FePO4 (Pbca): theory against experiment

Volume: measured: 15.67 Å³/atom (295 K, diffraction) | calculated: r2SCAN+U 15.88 Å³/atom
Density: measured: 2.663 g/cm³ (ζ, crystal structure) | calculated: r2SCAN+U 2.63 g/cm³